Computed values

Pb₆STe₅ (P1̄, triclinic), neutral Pb vacancy (VPb) (next to 2 S and 4 Te), 24-atom supercell, referenced to the pure elements
functional: DFT-r2SCAN
E_form: 2.15 eV

RuPt (P4/mmm, tetragonal), neutral O interstitial (Oᵢ), supercell size: 32 atoms, chemical potential limit: Pt-rich
functional: DFT-r2SCAN
E_form: 1.86 eV

Ti2Co3Al (P4/mmm), neutral Al vacancy, 24-atom cell, from the pure elements
functional: DFT-r2SCAN
E_form: 3.65 eV

Sr₂SiO₄ (Fddd, orthorhombic), (001) surface plane, 12.9 Å thick
functional: DFT-PBEsol
ionisation energy: 5.85 eV

ScZr₅Ru₄ (P4/mmm, tetragonal), (110) surface plane, 9.2 Å thick
functional: PET-OMat-S (machine-learned potential)
surface energy σ: 1.57 J/m^2

ScIrO₄ (P2₁/c, monoclinic)
functional: DFT-r2SCAN
ΔHf: -2.05 eV/atom

Hg₂Zn₂S₃Te (Pm, monoclinic)
functional: HISS
computed widest band gap in the vicinity of the Fermi level: 0.691 eV
computed energy separation between the highest filled and lowest empty states: 0.691 eV

LiCl, (110) film, about 12 Å thick
functional: DFT-r2SCAN
ionisation energy: 6.16 eV

MgHfO₃ (R3̄, rhombohedral), neutral Mg antisite on the Hf site (MgHf), 70-atom supercell, referenced to the pure elements
functional: r²SCAN+D3(BJ)-ATM
E_form: 8.16 eV

Nb₁₀Sn₇ (P3̄1m, trigonal), neutral O interstitial (Oᵢ), supercell size: 34 atoms, chemical potential limit: Sn-rich
functional: DFT-PBEsol
E_form: -2.40 eV

ScSbSe₂S (Pm, monoclinic)
functional: HSE06+D3
crystallographic density Dx: 4.631 g/cc
mean nearest-neighbour distance: 2.611 Å
cell length a: 6.930 Å
b-axis length: 3.826 Å
c lattice constant: 9.649 Å
cell angle beta (conventional cell): 90.47 deg

HfZrCN (P3m1)
functional: DFT-PBEsol
density of states N(E) averaged over approximately EF ± 0.2 eV: 0.230 states/eV per atom
Hill shear modulus: 150.7 GPa
Hill-averaged Young's modulus: 376.2 GPa
single-crystal elastic constant C11: 476.5 GPa
single-crystal elastic constant C12: 153.7 GPa
single-crystal elastic constant C13: 113.7 GPa

chalcopyrite MgSiAs₂
functional: DFT-HSE06
cell length a: 5.920 Å
c lattice constant: 10.69 Å
experiment: a = 5.908, c = 10.6 Å

EuCuOSe (P4/nmm), (100) surface, 5.9 Å film
functional: DFT-PBEsol
net magnetization: 1.55 Bohr magnetons per atom

GaBPAs (R3m, rhombohedral), Sn-for-Ga substitution (SnGa), -1.2% biaxial strain in the (0001) plane (indexed on the ordered cell), 1 in 7
functional: WC
remark: doubtful: it includes the strain energy of another functional's geometry
substitution energy E_sub: 1.71 eV

Ru₃CuAl₈ (Immm, orthorhombic), (010) surface plane, 8.3 Å thick
functional: r²SCAN+SOC
computed band gap: 0.00 eV

Mg4Sc3Ag (P4/mmm), (110) surface, 12.3 Å film
functional: DFT (LDA)
work function: 3.29 eV

Fe15GaAl4 (P4/mmm)
functional: DFT-PBEsol
density of states N(E) averaged over approximately EF ± 0.4 eV: 0.724 states/eV per atom
spin polarization near the Fermi level: -18.80 %
Hill shear modulus: 59.84 GPa
Hill-averaged Young's modulus: 161.7 GPa
single-crystal elastic constant C11: 198.5 GPa
single-crystal elastic constant C12: 171.4 GPa

VNi6Ge6 (P6/mmm), (10-11) surface, 3.8 Å film
functional: PET-OMat-S (machine-learned potential)
surface energy σ: 1.09 J/m^2

TiNi₅As (P4/mmm, tetragonal)
functional: N12
density of states N(E) averaged over approximately EF ± 0.4 eV: 0.515 states/eV per atom

Ti₅V₃O₁₆ (P1, triclinic)
functional: DFT-r2SCAN
mean separation ⟨d⟩ between vanadium and its 6 closest neighbors: 1.940 Å

Au2Cu3InSn6 (P-3m1), (10-10) surface, 3.7 Å film
functional: DFT-PBEsol
surface energy σ: 0.64 J/m^2

MgTa4Rh5 (P4/mmm)
functional: SevenNet-l3i5 (machine-learned potential)
min. optical phonon freq. at Γ (imag. as negative): 28.48 cm^-1

In2S3 (P21/m), (010) surface, 13.6 Å film
functional: DFT-HSE06
electron affinity χ: 4.24 eV

Nb2V3Fe (R-3m), Co substituting for Fe, 1 in 4
functional: DFT-r2SCAN
density of states N(E) averaged over approximately EF ± 0.4 eV: 1.008 states/eV per atom

Sc2Pd2Ge3 (Cmcm), (010) surface, 8.8 Å film
functional: DFT-PBEsol
work function: 4.49 eV

InSb₂Te₄ (R3̄m, rhombohedral), freestanding sheet, 1L
functional: HSE03
computed band gap: 0.00 eV

MgCd₂Hg₂Te₅ (R3m, rhombohedral), (112̄0) surface plane, 4.6 Å thick
functional: DFT-HSE06
computed band gap: 2.51 eV

Y₂ScGa₂ (P4/mbm, tetragonal)
functional: DFT-r2SCAN
density of states N(E) averaged over approximately EF ± 0.4 eV: 0.877 states/eV per atom

TaS2H (R3m), P substituting for S (site 1 of 2), 1 in 14
functional: HSE06+D3(BJ)
computed widest band gap in the vicinity of the Fermi level: 1.776 eV
computed energy separation between the highest filled and lowest empty states: 0.428 eV
total magnetic moment per cell: 1 μB
maximum local spin moment: 0.292 μB

FePtPdNi₅ (P4/mmm, tetragonal), Mn-for-Ni substitution (MnNi) (next to 4 Fe and 8 Ni), substituted fraction x = 1/20
functional: DFT-PBEsol
cell length a: 3.685 Å
c lattice constant: 6.945 Å
mean dopant-site bond length (CN = 12): 2.521 Å
volume change per atom: 0.606 %

LaOBiS2 (P4/nmm)
functional: vdW-DF2
computed band gap: 0.85 eV
experiment: band gap = 1.0 eV (tetragonal layered, CeOBiS2 type, powder, diffuse reflectance)